DFT-PBEsol run on MnFeIrAl [R3m], Zn substituting for Fe, 1 in 8 (remark: doubtful) finished: lattice constant a = 4.131 Å, lattice constant c = 10.14 Å, mean distance from the doped site to its 8 nearest neighbours = 2.569 Å, change in volume per atom = 1.178 %
WC run on VO2 [Cmcm], (110) surface, 4.7 Å film finished: work function = 5.7 eV [measured: VO2 (P21/c): work function 4.81 eV]
DFT-HSE06 run on KTlCdSnTe4 [I222], (010) surface, 8.4 Å film finished: computed smallest direct gap = 2.228 eV
optB88-vdW run on Fe5Mn2Ni7 [P4/mmm], Ag at the Ni position (AgNi) (site 2 of 4), 14.3% Ag substitution finished: density of states within about 0.4 eV of the Fermi level = 1.027 states/eV per atom, spin polarisation near the Fermi level = -3.99 %, largest spin moment on one atom = 2.597 μB
DFT-r2SCAN run on NaRhSe2 [R3m], Cl substituting for Se (site 1 of 2), 12.5% Cl finished: lattice constant a = 3.762 Å, change in volume per atom = -0.509 %
BEEF-vdW run on Au7Cu2(10-10) slab [P-62m], 13.3 Å thick film (remark: doubtful: it includes the strain energy of another functional's geometry) finished: surface energy = 0.9 J/m²
DFT-HSE06 run on Ca2Na3O6Ta [Fddd], neutral Cu in an interstitial position (Cu_i), supercell size: 24 atoms, reference: pure elements (remark: doubtful: it includes the strain energy of another functional's geometry) finished: defect formation energy = 5.3 eV
HSEsol run on MgPSe3 [R-3], 2D sheet, 3-layer stack finished: computed band gap = 3.0 eV
HSE12 run on MnMoV2 [Pmma] finished: volume = 13 Å³ per atom
SOGGA run on AlCd2Ir2Sn3 [Cm] finished: energy of formation = -0.3 eV per atom
DFT-HSE06 run on Ca2Pd2Cu [Immm] finished: computed band gap = 0.0 eV
WC run on CaCoRuSi2(100) slab [I-4m2], 6.0 Å thick film finished: density of states within about 0.2 eV of the Fermi level = 0.775 states/eV per atom
DFT-PBEsol run on Pt4Ta3, (110) slab, around 7 Å in thickness finished: work function = 4.8 eV
PET-OMAD-S (machine-learned potential) run on Al4N3P [Pm-3m] finished: elastic Debye temperature = 930.6 K
DFT-r2SCAN run on CoFe3Ni(110) slab [P4mm], 5.2 Å thick film finished: net moment = 2.3 μB per atom
DFT-PBEsol run on CsH3O6P2 [P-1], Si at the P position (SiP) (site 2 of 2), substitution level 1/4 finished: lattice constant a = 7.475 Å, lattice constant b = 7.655 Å, lattice constant c = 7.818 Å, mean distance from the doped site to its 3 nearest neighbours = 1.604 Å, change in volume per atom = 1.234 %
MACE-MPA-0 (machine-learned potential) run on AlB2-type VB2 [P6/mmm], Al substituting for B, 1 in 16 finished: substitution energy = 3.6 eV
r²SCAN+D3(BJ) run on ZrSn2S4Se2 [C2/m], sheet, 1 layer finished: ionization potential = 6.6 eV
HSEsol run on SrRu2O6 [P-31m], (10-11) surface, 10.2 Å film (remark: doubtful: it includes the strain energy of another functional's geometry) finished: surface energy = 0.3 J/m²
r²SCAN+rVV10 run on Br2I2O3W2 [P1] finished: energy of mixing from W2O3I4 and W2O3Br4 in the C2/m structure = -2.033 meV/atom
HSEsol run on Ca3Se4Sr [Pm-3m] (remark: doubtful: it includes the strain energy of another functional's geometry) finished: energy of mixing from SrSe and CaSe in the Fm-3m structure = 21.68 meV/atom
HSEsol run on LuO3Y(11-20) slab [R3c], 11.4 Å thick film finished: computed smallest direct gap = 4.645 eV
DFT-HSE06 run on NiYb [Pnma] (remark: doubtful: it includes the strain energy of another functional's geometry) finished: energy of formation = 0.0 eV per atom [measured: formation enthalpy -56 kJ/mol (direct reaction calorimetry)]
PET-OMat-S (machine-learned potential) run on C2RuU2 [I4/mmm] finished: energy of formation = -0.3 eV per atom
DFT-HSE06 run on PdTa2(001) slab [Fmmm], 12.8 Å thick film finished: density of states within about 0.2 eV of the Fermi level = 0.814 states/eV per atom
r²SCAN+D3(BJ) run on Pt2SSeTe2 [P-3m1], Br substituting for S, 1 in 6 finished: lattice constant a = 3.872 Å, lattice constant c = 20.45 Å, mean distance from the doped site to its 3 nearest neighbours = 2.788 Å, change in volume per atom = 2.369 %
r²SCAN+rVV10 run on SrZn3 [C2/m], (100) surface, 6.1 Å film finished: density of states within about 0.4 eV of the Fermi level = 0.584 states/eV per atom
DFT-PBEsol run on YC [C2/m], (010) surface, 5.2 Å film finished: surface energy = 1.5 J/m²
DFT-HSE06 run on BaO6SrTi2 [R3m] (remark: doubtful) finished: hole mass (harmonic mean over directions) = 1.421 m_e
PET-OMAD-S (machine-learned potential) run on GaMg3Zn8 [Cm], neutral Zn-site vacancy (VZn) (site 2 of 4), supercell size: 36 atoms, reference: pure elements finished: defect formation energy = 0.4 eV
rev-vdW-DF2 run on SSb2Te2 [Cm], P at the S position (PS) (3-fold site), substitution level 1/6 finished: substitution energy = 1.2 eV
HSE06+D3 run on PbTe2Zn [P3m1], 2D sheet, 2-layer stack (remark: doubtful) finished: ionization potential = 5.6 eV